lanthanum oxide (P63mc) by r2SCAN => ρ 6.49 g/cc, cohesive energy 6.83 eV atom⁻¹ [observed: La2O3 (P-3m1): density = 6.51 g/cm³ (theoretical full density), cohesive energy = 7.03 eV per atom (with the zero-point motion left in, extrapolated to 0 K, from enthalpies of formation and atomisation)]
titanium dioxide (Cmcm) by r2SCAN => ρ 3.40 g/cc, cohesive energy 6.69 eV atom⁻¹ [observed: TiO2 (phase not stated): cohesive energy = 6.59 eV per atom (atomization enthalpy at 298 K, from measured heats, thermochemical cycle); TiO2 (rutile, P42/mnm): density = 4.25 g/cm³ (synthetic)]
V2TeO7 (P213) by r2SCAN => ρ 3.39 g/cc, formation energy with respect to competing phases 47 meV per atom, cohesive energy 5.16 eV atom⁻¹
Bi6MoO9Cl6 (C2/m) by r2SCAN+D4 => ρ 7.18 g/cc, formation energy with respect to competing phases 32 meV per atom
Lu2YN3 (Immm) by r2SCAN => ρ 9.68 g/cc, formation energy with respect to competing phases 10 meV per atom, cohesive energy 6.55 eV atom⁻¹
CsTaTeO6 (Imma) by r2SCAN => ρ 6.49 g/cc, formation energy with respect to competing phases -83 meV per atom, cohesive energy 5.28 eV atom⁻¹
KBa3Hf3O8F3 (P4/nmm), no spin by r2SCAN+rVV10 => ρ 7.23 g/cc, cohesive energy 6.68 eV atom⁻¹
Bi4TeSe5 (P2/m) by r2SCAN+rVV10 => ρ 7.38 g/cc, cohesive energy 3.00 eV atom⁻¹
V17SiO45 (Cm) by r2SCAN+U => ρ 3.44 g/cc, formation energy with respect to competing phases 72 meV per atom
LiGdHg2Cd12S16 (Cm) by r2SCAN+rVV10 => ρ 5.12 g/cc, formation energy with respect to competing phases 57 meV per atom, cohesive energy 3.08 eV atom⁻¹
Ba3PbBi4O12 (R-3) by r2SCAN => ρ 8.31 g/cc, cohesive energy 4.38 eV atom⁻¹
Lu3InCr6O24 (C2) by r2SCAN => ρ 4.91 g/cc, formation energy with respect to competing phases 20 meV per atom, cohesive energy 5.33 eV atom⁻¹
Li2Mo3Te4 (P-1) by r2SCAN+rVV10 => ρ 6.72 g/cc, formation energy with respect to competing phases 24 meV per atom, cohesive energy 4.03 eV atom⁻¹
Mo2O3 (R-3c) by r2SCAN+U => ρ 6.62 g/cc, formation energy with respect to competing phases -79 meV per atom
SrMn3InAl7Te16 (P1) by r2SCAN => ρ 4.58 g/cc, formation energy with respect to competing phases 54 meV per atom, cohesive energy 3.32 eV atom⁻¹
RaNbO3 (Pm-3m) by r2SCAN => ρ 8.56 g/cc, formation energy with respect to competing phases -14 meV per atom, cohesive energy 6.30 eV atom⁻¹, DOS at E_F 0.26 per eV per atom
CsDy2Ru6Ge4As2 (I4/mmm) by r2SCAN => ρ 8.31 g/cc, formation energy with respect to competing phases 3 meV per atom, DOS at E_F 0.28 per eV per atom
TlAgCd2Se4 (I-4) by r2SCAN => ρ 6.10 g/cc, formation energy with respect to competing phases 9 meV per atom, cohesive energy 2.65 eV atom⁻¹
LiLaNi (P-62m) by r2SCAN => ρ 5.51 g/cc, formation energy with respect to competing phases 80 meV per atom, cohesive energy 3.48 eV atom⁻¹, DOS at E_F 0.56 per eV per atom
Ti2TcO6 (P42/mnm) by r2SCAN+U => ρ 5.01 g/cc, formation energy with respect to competing phases 12 meV per atom
MgGa2GeO6 (R3) by r2SCAN => ρ 5.75 g/cc, formation energy with respect to competing phases 34 meV per atom, cohesive energy 5.02 eV atom⁻¹
Sc2Zr3N6 (C2/m) by r2SCAN => ρ 5.26 g/cc, formation energy with respect to competing phases 76 meV per atom, cohesive energy 6.77 eV atom⁻¹
Be2SnSiSbAs3 (P2221) by r2SCAN+rVV10 => ρ 4.87 g/cc, formation energy with respect to competing phases 56 meV per atom, cohesive energy 3.67 eV atom⁻¹
HfZnSi (I4/mmm) by LDA => ρ 9.82 g/cc, formation energy with respect to competing phases 60 meV per atom, DOS at E_F 0.35 per eV per atom
CsY4SnSe4 (R-3m) by r2SCAN => ρ 5.34 g/cc, formation energy with respect to competing phases 33 meV per atom, cohesive energy 4.84 eV atom⁻¹, DOS at E_F 0.30 per eV per atom
BaCu2P4 (Fddd) by r2SCAN => ρ 4.91 g/cc, formation energy with respect to competing phases -39 meV per atom, cohesive energy 3.92 eV atom⁻¹, DOS at E_F 0.11 per eV per atom
zinc tin phosphide (Pmc21) by r2SCAN => ρ 4.52 g/cc, formation energy with respect to competing phases 11 meV per atom, cohesive energy 3.14 eV atom⁻¹ [observed: ZnSnP2 (chalcopyrite, I-42d): density = 4.52 g/cm³ (298 K, X-ray)]
CuZn2GaTe4 (Pc) by r2SCAN => ρ 5.75 g/cc, formation energy with respect to competing phases 13 meV per atom, cohesive energy 2.79 eV atom⁻¹
Na2CdSiO4 (Pc) by r2SCAN => ρ 3.80 g/cc, formation energy with respect to competing phases 5 meV per atom, cohesive energy 4.62 eV atom⁻¹
Ba18Y11Mo6SbO54 (P-1) by r2SCAN => ρ 6.08 g/cc, formation energy with respect to competing phases 10 meV per atom, cohesive energy 6.15 eV atom⁻¹
CsGaGe4Se10 (I-4) by r2SCAN+rVV10 => ρ 3.64 g/cc, formation energy with respect to competing phases 25 meV per atom, cohesive energy 3.43 eV atom⁻¹
YSbO3 (P21/c) by r2SCAN => ρ 5.12 g/cc, formation energy with respect to competing phases 67 meV per atom, cohesive energy 5.69 eV atom⁻¹